Relaxed structures from a DFT study of 3C-SiC (F-43m) with Mg on 6.25% of the Si sites (3.0×10²¹ cm⁻³); periodic array of neutral dopants, at the undoped r2SCAN lattice

They can include metastable forms, forms that only their symmetry keeps from distorting, and reference structures, such as a clean host or a free molecule. Many lattices were held, and may come from another functional.

A doped cell (MgSi15C16, net moment 2 μB), relaxed in r2SCAN on the undoped crystal's lattice:
{"group": "I-43m", "cell": {"a": 8.713}, "sites": [["C", "8c", 0.1388, 0.1388, 0.1388], ["C", "24g", 0.1235, 0.1235, 0.6252], ["Mg", "2a", 0, 0, 0], ["Si", "6b", 0, 0, 0.5], ["Si", "24g", 0.0002, 0.2513, 0.2513]]}
